Calculated properties

TlGa4AlP6 [P3m1] was studied in PET-OMat-S (machine-learned potential), where its elastic stiffness coefficient c44 equals 37.99 GPa, its polycrystalline Poisson's ratio ν (Hill average) equals 0.249, its aggregate compressional wave velocity V_P equals 5.383 km/s, its speed of sound (shear waves, polycrystal) equals 3.112 km/s and its Debye temperature from elastic wave velocities equals 367.2 K.

CaMgTe2 [P4/mmm] was studied in BLYP, where its elastic stiffness coefficient c44 equals 26.06 GPa, its polycrystalline Poisson's ratio ν (Hill average) equals 0.233, its aggregate compressional wave velocity V_P equals 4.297 km/s, its speed of sound (shear waves, polycrystal) equals 2.537 km/s and its Debye temperature from elastic wave velocities equals 264.8 K.

Within PET-MAD-S 1.6 (machine-learned potential), GaAl2As2Sb [P3m1] is found to have an elastic stiffness coefficient c44 of 32.13 GPa, a polycrystalline Poisson's ratio ν (Hill average) of 0.255, an empirical Vickers hardness estimate of 5.291 GPa, an aggregate compressional wave velocity V_P of 4.934 km/s, a speed of sound (shear waves, polycrystal) of 2.830 km/s and a Debye temperature from elastic wave velocities of 320.1 K.

TaV2Mo5 [I4/mmm] was studied in PET-OMAD-S (machine-learned potential), where its elastic stiffness coefficient c44 equals 50.45 GPa, its polycrystalline Poisson's ratio ν (Hill average) equals 0.360, its aggregate compressional wave velocity V_P equals 5.515 km/s, its speed of sound (shear waves, polycrystal) equals 2.580 km/s and its Debye temperature from elastic wave velocities equals 351.1 K.

Within DFT-PBEsol, Ga3Ca [Pm-3m] is found to have an elastic stiffness coefficient c44 of 41.48 GPa, a ħω_p (directional average) of 7.513 eV, an orientation-averaged ρλ product of 9.065 10⁻¹⁶ Ω m², a polycrystalline Poisson's ratio ν (Hill average) of 0.205, an aggregate compressional wave velocity V_P of 4.353 km/s and a speed of sound (shear waves, polycrystal) of 2.652 km/s.

Ga2Ta3 [P4/mbm] was studied in PET-OMAD-S (machine-learned potential), where its elastic stiffness coefficient c44 equals 126.0 GPa, its polycrystalline Poisson's ratio ν (Hill average) equals 0.266, its aggregate compressional wave velocity V_P equals 4.790 km/s, its speed of sound (shear waves, polycrystal) equals 2.706 km/s and its Debye temperature from elastic wave velocities equals 354.1 K.

Within PET-OMAD-S (machine-learned potential), SrBa2S3 [P-3m1] is found to have an elastic stiffness coefficient c44 of 35.39 GPa, a polycrystalline Poisson's ratio ν (Hill average) of 0.267, an aggregate compressional wave velocity V_P of 4.388 km/s, a speed of sound (shear waves, polycrystal) of 2.474 km/s and a Debye temperature from elastic wave velocities of 263.5 K.

Within PET-OMat-S (machine-learned potential), TiNbCN [P-6m2] is found to have an elastic stiffness coefficient c44 of 119.6 GPa, a polycrystalline Poisson's ratio ν (Hill average) of 0.266, an aggregate compressional wave velocity V_P of 8.291 km/s, a speed of sound (shear waves, polycrystal) of 4.679 km/s and a Debye temperature from elastic wave velocities of 696.2 K. Experiment gives TiNbCN (alloy, Fm-3m) a Poisson's ratio of 0.22 (sound velocity).

Within MACE-MPA-0 (machine-learned potential), Cu5S4Te [R3m] is found to have an elastic stiffness coefficient c44 of 15.74 GPa, a polycrystalline Poisson's ratio ν (Hill average) of 0.380, an aggregate compressional wave velocity V_P of 4.300 km/s, a speed of sound (shear waves, polycrystal) of 1.890 km/s and a Debye temperature from elastic wave velocities of 236.8 K.

Pt2Nb3Ta3 [R32] was studied in SevenNet-0 (machine-learned potential), where its elastic stiffness coefficient c44 equals 49.15 GPa, its polycrystalline Poisson's ratio ν (Hill average) equals 0.412, its aggregate compressional wave velocity V_P equals 4.191 km/s, its speed of sound (shear waves, polycrystal) equals 1.618 km/s and its Debye temperature from elastic wave velocities equals 209.8 K.

Within PET-OMat-S (machine-learned potential), BiBa [P-62m] is found to have an elastic stiffness coefficient c44 of 15.36 GPa, a polycrystalline Poisson's ratio ν (Hill average) of 0.232, an aggregate compressional wave velocity V_P of 2.566 km/s, a speed of sound (shear waves, polycrystal) of 1.515 km/s and a Debye temperature from elastic wave velocities of 138.8 K.

RhMo2Ta3 [P4/mmm] was studied in PET-OMAD-S (machine-learned potential), where its elastic stiffness coefficient c44 equals 65.75 GPa, its polycrystalline Poisson's ratio ν (Hill average) equals 0.351, its aggregate compressional wave velocity V_P equals 4.745 km/s, its speed of sound (shear waves, polycrystal) equals 2.271 km/s and its Debye temperature from elastic wave velocities equals 300.9 K.

Ru2HfSc2 [P-3m1] was studied in MACE-MPA-0 (machine-learned potential), where its elastic stiffness coefficient c44 equals 64.46 GPa, its polycrystalline Poisson's ratio ν (Hill average) equals 0.335, its aggregate compressional wave velocity V_P equals 4.487 km/s, its speed of sound (shear waves, polycrystal) equals 2.235 km/s and its Debye temperature from elastic wave velocities equals 276.3 K.

Within PET-OMat-S (machine-learned potential), AlMgCa [P-62m] is found to have an elastic stiffness coefficient c44 of 37.25 GPa, a polycrystalline Poisson's ratio ν (Hill average) of 0.314, an aggregate compressional wave velocity V_P of 5.345 km/s, a speed of sound (shear waves, polycrystal) of 2.785 km/s and a Debye temperature from elastic wave velocities of 314.1 K.

ZnAgSrGe2 [I-4m2] was studied in PET-OMat-S (machine-learned potential), where its elastic stiffness coefficient c44 equals 30.20 GPa, its polycrystalline Poisson's ratio ν (Hill average) equals 0.277, its aggregate compressional wave velocity V_P equals 3.888 km/s, its speed of sound (shear waves, polycrystal) equals 2.158 km/s and its Debye temperature from elastic wave velocities equals 257.3 K.

Within MACE-MPA-0 (machine-learned potential), Ga2NbTi3N2 [P3m1] is found to have an elastic stiffness coefficient c44 of 104.0 GPa, a polycrystalline Poisson's ratio ν (Hill average) of 0.253, an aggregate compressional wave velocity V_P of 6.776 km/s, a speed of sound (shear waves, polycrystal) of 3.897 km/s and a Debye temperature from elastic wave velocities of 543.4 K.

Within PET-OMat-S (machine-learned potential), ZnLa3N [P4/mmm] is found to have an elastic stiffness coefficient c44 of 32.53 GPa, a polycrystalline Poisson's ratio ν (Hill average) of 0.262, an aggregate compressional wave velocity V_P of 3.731 km/s, a speed of sound (shear waves, polycrystal) of 2.120 km/s and a Debye temperature from elastic wave velocities of 241.4 K.

Zn2Cd2SSe3 [P3m1] was studied in Stillinger-Weber (force field), where its elastic stiffness coefficient c44 equals 28.91 GPa, its polycrystalline Poisson's ratio ν (Hill average) equals 0.276, its aggregate compressional wave velocity V_P equals 4.529 km/s, its speed of sound (shear waves, polycrystal) equals 2.518 km/s and its Debye temperature from elastic wave velocities equals 287.6 K.

Within hybrid DFT (HSE06), AlPtMoW [F-43m] is found to have an elastic stiffness coefficient c44 of 115.7 GPa, a polycrystalline Poisson's ratio ν (Hill average) of 0.365, an aggregate compressional wave velocity V_P of 5.000 km/s, a speed of sound (shear waves, polycrystal) of 2.305 km/s and a Debye temperature from elastic wave velocities of 312.9 K.

Al2GaCo3 [P4/mmm] was studied in MACE-MPA-0 (machine-learned potential), where its elastic stiffness coefficient c44 equals 128.9 GPa, its polycrystalline Poisson's ratio ν (Hill average) equals 0.266, its aggregate compressional wave velocity V_P equals 6.747 km/s, its speed of sound (shear waves, polycrystal) equals 3.809 km/s and its Debye temperature from elastic wave velocities equals 555.6 K.

Al2ZnHf3 [P4/mmm] was studied in PET-MAD-S 1.6 (machine-learned potential), where its elastic stiffness coefficient c44 equals 97.25 GPa, its polycrystalline Poisson's ratio ν (Hill average) equals 0.275, its aggregate compressional wave velocity V_P equals 4.370 km/s, its speed of sound (shear waves, polycrystal) equals 2.436 km/s and its Debye temperature from elastic wave velocities equals 307.4 K.

CrVMoTaC2 [P4mm] was studied in MACE-MPA-0 (machine-learned potential), where its elastic stiffness coefficient c44 equals 110.5 GPa, its polycrystalline Poisson's ratio ν (Hill average) equals 0.287, its aggregate compressional wave velocity V_P equals 7.137 km/s, its speed of sound (shear waves, polycrystal) equals 3.897 km/s and its Debye temperature from elastic wave velocities equals 572.9 K.

ScGeS [P4/nmm] was studied in PET-MAD-S 1.6 (machine-learned potential), where its elastic stiffness coefficient c44 equals 50.22 GPa, its polycrystalline Poisson's ratio ν (Hill average) equals 0.241, its aggregate compressional wave velocity V_P equals 6.282 km/s, its speed of sound (shear waves, polycrystal) equals 3.671 km/s and its Debye temperature from elastic wave velocities equals 462.6 K.

AgSbF4 [P4/mmm] was studied in SevenNet-l3i5 (machine-learned potential), where its elastic stiffness coefficient c44 equals 7.89 GPa, its polycrystalline Poisson's ratio ν (Hill average) equals 0.376, its aggregate compressional wave velocity V_P equals 4.039 km/s, its speed of sound (shear waves, polycrystal) equals 1.803 km/s and its Debye temperature from elastic wave velocities equals 244.4 K.